Computed values

Sc2NO in R-3m, W at the Sc position, 1 in 26 by HSE => DOS within ~0.4 eV of E_F 0.203 states/eV per atom
RaGa2Br6 in R3, atomically thin sheet, 2 layers by rev-vdW-DF2 (remark: doubtful) => conduction band minimum below the vacuum level 3.70 eV
CaMgGe (001) in Pnma, 8.3 Å film by HSEsol+SOC => calculated direct band gap 0.342 eV
Hf4CoBi2 in I4/mcm by GGA-PBEsol => frequency of the lowest Γ-point optical mode (negative values denote imaginary frequencies) 68.00 cm-1
Zr4ZnGaC2 (11-20) in P-6m2, 8.2 Å film by HSE => DOS within ~0.2 eV of E_F 0.495 states/eV per atom
Ti3Nb3Ta2C6 in Pm by GGA-PBEsol => calculated bandgap energy 0.00 eV
UFe4Al8 in C2/m by DFT-LDA => DOS within ~0.4 eV of E_F 1.058 states/eV per atom, spin polarization around the Fermi energy 21.80 %, max. atomic spin moment m_s 1.188 Bohr magnetons; vs experiment: UFe4Al8 (I4/mmm): ordered moment = 1.08 μB (single crystal, for Fe, 4.2 K, single-crystal neutron diffraction)
SrIrNiZn, (11-20)-oriented slab, about 8 Å thick, with Pt for the outermost Ir by GGA-PBEsol => calculated bandgap energy 0.00 eV
TiSi2C3 in Imm2, Al substituting for Si, 1 in 10 by r²SCAN => calculated widest gap in the density of states around E_F 1.291 eV, calculated energy gap between occupied and unoccupied states 0.000 eV
La2Ni9Si in Cmmm by r2SCAN+rVV10 => DOS within ~0.4 eV of E_F 0.854 states/eV per atom
ZrAuCu4 in F-43m, neutral Au-on-Cu antisite defect, 24-atom cell, from the pure elements by vdW-DF2 => energy of formation 0.15 eV
ZrPdSn (010) in Pnma, 9.0 Å film by r²SCAN => DOS within ~0.2 eV of E_F 0.763 states/eV per atom